DFT results

PET-OMAD-S (machine-learned potential) gives CaMg2La in No. 225 a mean atomic volume of 30 Å³/atom.
DFT-PBEsol predicts that Cu2CdSiSeTe3 in No. 8 (-2% uniaxial strain along [100]) has a mean atomic volume of 26 Å³/atom.
DFT (LDA) predicts that GaAl2Sb3 in No. 156 (at 4 GPa) has a mean atomic volume of 26 Å³/atom.
PET-OMAD-S (machine-learned potential) gives Y2CuAl in No. 225 a mean atomic volume of 22 Å³/atom.
GFN1-xTB (tight binding) predicts that Ge6SiC in No. 160 (+0.5% uniaxial strain along [0001]) has a mean atomic volume of 21 Å³/atom.
HISS gives Be2ZnCdSe4 in No. 82 a mean atomic volume of 21 Å³/atom.
DFT-r2SCAN gives Ba5SrSe2Te4 in No. 12 a mean atomic volume of 41 Å³/atom.
PET-OMat-S (machine-learned potential) gives TaZr2TiN4 in Pmm2 a mean atomic volume of 11 Å³/atom.
mBEEF predicts that MgRhCuZn in No. 47 has a mean atomic volume of 14 Å³/atom.
DFT-PBEsol gives FeCo2Ga in No. 225 (-1.5% uniaxial strain along [111]) a mean atomic volume of 11 Å³/atom. Experiment gives unstrained FeCo2Ga (Fm-3m) a volume of 11.80 Å³/atom (diffraction).
SevenNet-0 (machine-learned potential) gives ScNaF4 in P4/mmm a mean atomic volume of 12 Å³/atom. When ScNaF4 (P31) is measured, the volume is 12.50 Å³/atom (293 K, diffraction).
PET-MAD-S 1.6 (machine-learned potential) gives MgAg2GeS4 in No. 82 a mean atomic volume of 22 Å³/atom.